Computed values

crystal	symmetry	system	theory	result	expt.
K2 O4 S1	Cmcm, No. 63	-	GGA-PBE	V/N 17.3 Å^3/atom	K2 O4 S1 (Pnma): volume 15.17 Å³/atom (50 K, diffraction)
Zr3N4	C2/m	-	GGA-PBE	E_form -1.53 eV atom⁻¹	-
Fe3 Mn3 Si2	I2_13, No. 199	-	GGA-PBE	calculated density 7.02 g/cm3; decomposition energy (negative if stable) 96 meV/atom; cohesive energy of the solid 4.69 eV atom⁻¹; DOS at the Fermi level 0.59 per eV per atom	-
Cs2 Cu1 F6 Hg1	I4/mmm, No. 139	bands: r2scan	r²SCAN	W (frontier d band) 0.34 eV; maximum hopping amplitude t_max of the frontier d bands 0.035 eV; electronic dimensionality from the connectivity of the dominant hopping integrals 2; energy spread of the frontier d-orbital levels 0.00 eV	-